[rMS-RPBEl] InMnRh₂ (space group No. 123), +2% biaxial strain in the (001) plane: total magnetic moment per atom = 1.15 μB/atom
[HSE06+D3(BJ)] TiV3Te8 (space group R-3m), spins up-up-down: total magnetic moment per atom = 0.12 μB/atom
[MGGAC] O₄TiV (space group No. 109), -1% uniaxial strain along [100]: total magnetic moment per atom = 0.17 μB/atom
[DFT (PBEsol)] CoGe₃Ni₅ (space group No. 38): total magnetic moment per atom = 0.05 μB/atom
[DFT (r2SCAN)] GaMn₂Ti (space group No. 225) (remark: doubtful): total magnetic moment per atom = 1.21 μB/atom
[WC] Co₃Mn (space group No. 194): total magnetic moment per atom = 1.89 μB/atom; vs experiment: Co0.75Mn0.25 (alloy, Fm-3m): saturation moment per atom = 0.5 μB (magnetisation)
[hybrid DFT (HSE06)] GeMn₄Si₃Sr₂ (space group No. 38), at 8 GPa: total magnetic moment per atom = 1.32 μB/atom
[hybrid DFT (HSE06)] CrF₆K (space group No. 148), spins parallel: total magnetic moment per atom = 0.12 μB/atom
[HSE06+D3(BJ)] C₁₀H₂₄Cu₂N₄O₈ (space group No. 2), at 4 GPa (remark: not the ground state): total magnetic moment per atom = 0.04 μB/atom
[DFT (PBEsol)] Al₃CoMn₂ (space group No. 123), -1.5% biaxial strain in the (001) plane: total magnetic moment per atom = 0.76 μB/atom
[DFT (PBEsol)] Nb3MnFe2 (space group P4/mmm) (remark: doubtful): total magnetic moment per atom = 0.29 μB/atom
[TPSS] Ca₂FeO₆Ta (space group No. 123): total magnetic moment per atom = 0.36 μB/atom